B2 LuIr by r2SCAN+D3 → formation energy from the elements -1.0 eV per atom; vs measured: formation enthalpy = -171 kJ/mol (298 K, high temperature calorimetry)
cubic Laves phase ScCo₂ by DFT-PBE → formation energy from the elements -0.4 eV per atom; vs measured: formation enthalpy = -97.5 kJ/mol (give or take 0.022, by direct synthesis calorimetry)
MoPt2-type VPt2 in Immm by DFT-PBEsol → formation energy from the elements -0.6 eV per atom; vs measured: formation enthalpy = -111.6 kJ/mol (direct synthesis calorimetry at 1473 K)
pyrite-type ruthenium disulfide by HSE06+D3 → formation energy from the elements -0.9 eV per atom; vs measured: formation enthalpy = -47 kcal/mol (298 K)
selenium dioxide in P4₂/mbc, #135 by r2SCAN+D3 → formation energy from the elements -0.7 eV per atom; vs measured: formation enthalpy = -230 kJ/mol (298 K)
In₄(P₂S₆)₃ in P2₁/c, #14 by DFT (LDA) → formation energy from the elements -0.4 eV per atom
PbFCl-type strontium fluorochloride by HSEsol → formation energy from the elements -3.5 eV per atom
Tb₄GaSbS₉ in Aea2, #41 by r2SCAN0 → formation energy from the elements -1.9 eV per atom
Ba₆BiB₃S₁₂ in P2₁/c, #14 by DFT (r2SCAN) → formation energy from the elements -1.6 eV per atom
Magnéli phase V₅O₉ in P1̄, #2 by DFT-PBE → formation energy from the elements -2.3 eV per atom; vs measured: formation enthalpy = -3380.4 kJ/mol (298 K)
defect chalcopyrite cadmium indium telluride by DFT (r2SCAN) → formation energy from the elements -0.5 eV per atom
D022 vanadium trialuminide by PBE+D3 → formation energy from the elements -0.3 eV per atom; vs measured: formation enthalpy = -111 kJ/mol (at 298 K, by calorimetry)
Tl₂Hg₃S₄ in C2/c, #15 by PBE0 → formation energy from the elements -0.3 eV per atom
YbB6 in Pm-3m by vdW-DF-cx → formation energy from the elements -0.4 eV per atom
NdScO3 in Pnma by vdW-DF3-opt2 → formation energy from the elements -3.7 eV per atom
europium(II) fluoride in Fm3̄m, #225 by vdW-DF-cx → formation energy from the elements -3.8 eV per atom; vs measured: formation enthalpy = -1188 kJ/mol
rock-salt niobium nitride by PBE+D3 → formation energy from the elements -1.1 eV per atom; vs measured: NbN (phase not stated): formation enthalpy = -59 kcal/mol (298 K)
strontium hexaferrite in P6₃/mmc, #194 by DFT (r2SCAN) → formation energy from the elements -1.8 eV per atom
zircon-type gadolinium vanadate by RPBE → formation energy from the elements -2.9 eV per atom
Ru2Si3 in Pbcn by r2SCAN+rVV10 → formation energy from the elements -0.6 eV per atom
Na2In2GeS6 in Cc by BLYP → formation energy from the elements -0.8 eV per atom
LBO (LiB3O5) in Pna21 by optB88-vdW → formation energy from the elements -2.6 eV per atom; vs measured: formation enthalpy = -2335.9 kJ/mol, or -2.69 eV/atom (orthorhombic, 298 K)
orthorhombic SrPbO3 in Pnma by r2SCANh → formation energy from the elements -1.9 eV per atom; vs measured: formation enthalpy = -1.968 eV/atom (powder, 298.15 K, isoperibol solution calorimetry in 6M HCl)
silver orthoperiodate in R3̄c, #167 by hybrid DFT (HSE06) → formation energy from the elements -0.2 eV per atom